Lattice constant a, by material and method

### rock-salt GdBi
| source | value | notes |
|---|---|---|
| measured | 6.311 Å | NaCl type |
| measured | 6.32 Å | rock salt |
| measured | 6.3 Å | - |
| GGA-PBEsol | 6.293 Å | calculated |

### LaIrSi-type BaPtAs
| source | value | notes |
|---|---|---|
| measured | 6.716 Å | SrSi2-type derivative |
| GGA-PBE | 6.822 Å | calculated |
| GGA-PBEsol | 6.718 Å | calculated |

### ThCr2Si2-type BaCo2As2
| source | value | notes |
|---|---|---|
| measured | 3.957 Å | ThCr2Si2-type body-centred tetragonal, diffraction |
| measured | 3.954 Å | ThCr2Si2-type body-centered tetragonal, 300 K, powder XRD |
| r²SCAN | 3.979 Å | calculated |
| GGA-PBE | 3.973 Å | calculated |

### MgDy4Ni (F-43m)
| source | value | notes |
|---|---|---|
| measured | 13.551 Å | X-ray diffraction |
| GGA-PBE | 13.58 Å | calculated |